compound & space group & case & method & calculated energy band gap [eV] & measured \\
\hline
GdSeO$_3$Cl(010) surface & #62 & 7.0 Å film & HISS & 6.57 & - \\
Ti$_4$NiPt & #123 & - & DFT-LDA & 0.00 & - \\
K$_2$NaSbO$_4$(100) surface & #82 & 9.2 Å film & HISS+SOC & 5.20 & - \\
CoCu$_3$ & #187 & - & DFT (r2SCAN) & 0.00 & - \\
Be$_6$NiZn(11$\bar{2}$0) surface & #166 & 7.3 Å film & hybrid DFT (HSE06) & 0.00 & - \\
alpha-lithium iodate & - & - & SCAN & 3.64 & band gap 4.37 eV (room-temperature experimental gap) \\
PbF$_3$ & - & slab model of the (001) surface, about 9 Å thick, with Cl for the outermost F & DFT-LDA & 2.17 & - \\
Pd2Au2AgCu2 & C2/m & (001) surface, 11.8 Å film & optB88-vdW & 0.00 & - \\
Mg2AgGaSe3S & Cm & - & hybrid DFT (HSE06) & 2.71 & - \\
chromium thiochloride (CrSCl) & #59 & - & rVV10 & 0.45 & - \\
Pb$_3$CdS$_2$Se$_2$(11$\bar{2}$0) surface & #166 & 4.2 Å film & DFT (PBEsol) & 1.77 & - \\
TiPd2Zn3 & P4mm & (110) surface, 4.5 Å film & hybrid DFT (HSE06) & 0.00 & - \\